Calculations on PbFCl-type ClFSr with r²SCAN+D4 yield a bulk modulus B of 56 GPa. When it is measured, the bulk modulus is 61 GPa.

With MS2, we obtain for calcium copper oxide (Ca$_2$CuO$_3$) in Immm a bulk modulus B of 122 GPa.

With r²SCAN+D3, we obtain for o-C$_3$Fe$_7$ in Pnma a bulk modulus B of 257 GPa. In the lab, C3Fe7 (phase not stated) shows a bulk modulus of 186 GPa (300 K, ferromagnetic, powder X-ray diffraction).

With r²SCANh, we obtain for rock-salt CZr in Fm$\bar{3}$m a bulk modulus B of 235 GPa. In experiments on it, the bulk modulus is 206 GPa (298 K).

With AFQMC, under hydrostatic pressure, we obtain for rock-salt SrTe in Fm-3m (on the r2SCAN+rVV10 structure) (remark: in a supercell of 8 atoms, carried to the infinite crystal by the RPA) a bulk modulus B of 38 GPa. Experimentally, it has a bulk modulus of 40 GPa.

Calculations on zinc-blende HgSe in F$\bar{4}$3m with B3LYP yield a bulk modulus B of 42 GPa. In experiments on it, the bulk modulus is 50 GPa.

Calculations on gillespite (BaFeO$_{10}$Si$_4$) with r²SCANh, Reuss's bound, as under hydrostatic pressure yield a bulk modulus B of 85 GPa. As measured, it has a bulk modulus of 62 GPa (gillespite I (tetragonal), single crystal, isothermal, static compression).

With HSEsol, we obtain for EuO in Fm-3m a bulk modulus B of 102 GPa. In experiments on EuO (Fm-3m), the bulk modulus is 110 GPa.

Calculations on Be$_3$Mn$_4$O$_{12}$SSi$_3$ in P$\bar{4}$3n with BLYP yield a bulk modulus B of 106 GPa. Measurements on it find a bulk modulus of 111 GPa (helvite, single crystal, single-crystal compression).

With HSE, we obtain for GeO$_3$Sr in Pm$\bar{3}$m a bulk modulus B of 194 GPa. In experiments on GeO3Sr (Pm-3m), the bulk modulus is 194 GPa (powder X-ray diffraction in a diamond anvil cell).

With PET-MAD, Reuss's bound at 300 K, on a structure that the potential relaxed and DFT didn't, we obtain for cubic RbBH4 in F-43m a bulk modulus B of 9 GPa. When RbBH4 (Fm-3m) is measured, the bulk modulus is 14.5 GPa.

With BLYP, we obtain for hexagonal B$_2$Re in P6$_3$/mmc a bulk modulus B of 309 GPa. Experimentally, it has a bulk modulus of 383 GPa (hexagonal B2Re type, 295 K, resonant ultrasound spectroscopy).

Calculations on Zr3Al in Pm-3m with LDA yield a bulk modulus B of 113 GPa.

With GGA-PBE, we obtain for fluorite-type AuGa$_2$ a bulk modulus B of 68 GPa.

With r²SCAN+D3, we obtain for Bi4Ge3O12 in I-43d a bulk modulus B of 62 GPa.

Calculations on wulfenite (MoO$_4$Pb) with revPBE yield a bulk modulus B of 56 GPa. In experiments on it, the bulk modulus is 64 GPa (scheelite, single crystal, single-crystal x-ray diffraction up to 4 GPa).

Calculations on cubic BaF$_2$ with rVV10 yield a bulk modulus B of 62 GPa. Experimentally, it has a bulk modulus of 55.52 GPa (fluorite, single crystal, 295 K, adiabatic, from single-crystal constants, ultrasonic pulse).

With HSE06+D3, Reuss's bound, as under hydrostatic pressure, we obtain for spinel FeO$_4$V$_2$ (remark: D3 may have made this false) a bulk modulus B of 168 GPa.

With HSEsol, we obtain for alpha-Si$_2$W a bulk modulus B of 252 GPa. In experiments on it, the bulk modulus is 222 GPa.

Calculations on chalcopyrite CuGaTe$_2$ with SCAN yield a bulk modulus B of 54 GPa. When it is measured, the bulk modulus is 44 GPa (chalcopyrite).

With MS2, we obtain for half-Heusler FeNbSb a bulk modulus B of 181 GPa.

With rVV10, we obtain for tetragonal Be$_{12}$Ti a bulk modulus B of 131 GPa. In experiments on it, the bulk modulus is 136 GPa (ceramic, ultrasonic velocity).

Calculations on NbIr in P4/mmm with rev-vdW-DF2 yield a bulk modulus B of 271 GPa. Experiment gives NbIr (P4/mmm) a bulk modulus of 301 GPa (CuAu type).

Calculations on hübnerite (MnO$_4$W) with r²SCAN+U yield a bulk modulus B of 139 GPa. Measurements on it find a bulk modulus of 131 GPa (single crystal, high-pressure single-crystal diffraction of Macavei and Schulz).

With r²SCAN+D3, we obtain for scheelite CaO$_4$W a bulk modulus B of 88 GPa. In experiments on CaO4W (I41/a), the bulk modulus is 78 GPa.

With GGA-PBE, we obtain for half-Heusler TiNiSn in F-43m a bulk modulus B of 125 GPa. In experiments on it, the bulk modulus is 124.9 GPa.

Calculations on rock-salt NTi in Fm$\bar{3}$m with r²SCAN yield a bulk modulus B of 298 GPa. In the lab, NTi (Fm-3m) shows a bulk modulus of 292 GPa.

With vdW-DF-cx, we obtain for wurtzite SZn in P6$_3$mc a bulk modulus B of 76 GPa. Measurements on SZn (P63mc) find a bulk modulus of 76 GPa (single crystal).

Calculations on Al$_2$Mg$_3$O$_{12}$Si$_3$ in Ia$\bar{3}$d with PBEsol, Reuss's bound at 300 K, on the crystal relaxed again in that yield a bulk modulus B of 158 GPa. When it is measured, the bulk modulus is 171 GPa (pyrope, isothermal, XRD compression).

With PBE+D3, we obtain for half-Heusler BiGdPd a bulk modulus B of 84 GPa.

With optB88-vdW, we obtain for O$_4$SiZr in I4$_1$/amd a bulk modulus B of 214 GPa. Experimentally, O4SiZr (I41/amd) has a bulk modulus of 225 GPa (zircon).

With PBE0, we obtain for aluminum tungsten oxide (Al$_2$W$_3$O$_{12}$) in Pbcn a bulk modulus B of 68 GPa.